Computed values

| formula | space group | system | theory | remark | result | experiment |
|---|---|---|---|---|---|---|
| rock-salt potassium fluoride | - | at 4 GPa | r2SCAN | doubtful | hole effective mass (harmonic mean over directions) 2.586 mₑ | - |
| In₃AlO₆ | R3, rhombohedral | - | PET-OMat-S (machine-learned potential) | - | V/N 12 Å^3/atom | - |
| Zn₄Si₃GeN₈ | P1, triclinic | - | SevenNet-0+D3(BJ) (machine-learned potential) | - | incompressibility 197 GPa | - |
| WMoSTe₃ | P3m1, trigonal | +2% biaxial strain in the (0001) plane | rev-vdW-DF2 | - | energy relative to the unstrained structure 9.619 meV/atom; mean in-plane stress σ∥ (positive = tensile) 3.297 GPa | - |
| Heusler Co₂MnGa | Fm3̄m, cubic | - | PBEsol | - | V/N 11 Å^3/atom | - |
| MgIn | P6̄m2, hexagonal | - | PBE | - | V/N 24 Å^3/atom | MgIn (P4/mmm): volume = 23.03 Å³/atom (diffraction) |
| ScTe | P63/mmc | +3% uniaxial strain along [0001] | SCAN | - | energy relative to the unstrained structure 3.651 meV/atom; σ (uniaxial, tension positive) 1.578 GPa | - |
| α-cristobalite silica | P4₁2₁2, tetragonal | at 1.5 GPa | PBEsol | - | electron effective mass m* 0.51 mₑ | SiO2 (amorphous): electron mass = 0.5 m_e (film, tunnelling effective mass, thermally grown thin oxide, Fowler-Nordheim tunnelling) |
| Ni₂Cu₉As₃ | Amm2, orthorhombic | - | PBE | - | total magnetic moment per atom 0.0 μB/atom | - |
| VReS₂Te₂ | P6̄m2, hexagonal | +1.5% biaxial strain in the (0001) plane | PBE+D3(BJ) | - | unit-cell edge length a 3.306 angstrom; unit-cell parameter c 12.14 angstrom; ρ 8.043 g/cc; mean nearest-neighbour (NN) spacing 2.542 angstrom; shortest bond length from Te to its first coordination sphere 2.705 angstrom; longest center-to-vertex distance in the Te coordination polyhedron 2.705 angstrom | - |
| PbSi₃ | R3m, rhombohedral | - | WC | - | DOS within ~0.2 eV of EF 0.115 states/eV per atom | - |
| Li₃Au | Fm3̄m, cubic | - | LDA | - | elastic stiffness constant C44 31.30 GPa; Voigt-Reuss-Hill Poisson ratio ν_VRH 0.372 | - |
| BaH2 | Pnma | +1.2% uniaxial strain along [100] | optB88-vdW | - | calculated bandgap energy 3.0 eV | - |
| Li₄FeF₇ | F4̄3m, cubic | - | PBEsol | - | total magnetic moment per atom 0.4 μB/atom | - |
| BaAu₂ | P6/mmm, hexagonal | - | PBE | doubtful | DOS within ~0.2 eV of EF 0.304 states/eV per atom; average electron speed at the Fermi level 7.003 10⁵ m/s | - |
| Nb₂S₅ | P2/m, monoclinic | at 7.5 GPa | PBEsol | - | DOS within ~0.2 eV of EF 0.419 states/eV per atom; enthalpy difference with respect to the I4/mmm structure -511.1 meV/atom | - |
| delta-WN | P-6m2 | - | PBEsol | without LO-TO splitting | highest Γ-point phonon frequency 483 cm-1 | - |
| WSiO4 | F-43m | at 1.5 GPa | PBEsol | - | DOS within ~0.2 eV of EF 0.802 states/eV per atom | - |
| wurtzite lithium bromide | - | - | PET-OMat-S (machine-learned potential) | without LO-TO splitting | highest Γ-point phonon frequency 327 cm-1 | LiBr (Fm-3m): highest zone-centre phonon = 170 cm⁻¹ (film, far-infrared transmission) |
| Si4C | Imma | - | PW91 | - | DOS within ~0.2 eV of EF 0.133 states/eV per atom | - |
| NaLiBa2As2 | P-62m | - | HSE06@PBE | - | calculated lowest direct band-gap energy E_dir 1.403 eV | - |
| Y₆InGaN₈ | C2/m, monoclinic | - | LDA | - | hole effective mass (harmonic mean over directions) 0.615 mₑ | - |
| pyrochlore lanthanum dititanate | Fd3̄m, cubic | -1% biaxial strain in the (001) plane | MACE-MPA-0 (machine-learned potential) | - | energy relative to the unstrained structure 2.512 meV/atom; mean in-plane stress σ∥ (positive = tensile) -3.109 GPa | - |
| FeCo₂NiB₂ | Cm, monoclinic | +3.6% shear strain between [010] and [100] | PBEsol | - | total magnetic moment per atom 0.6 μB/atom | - |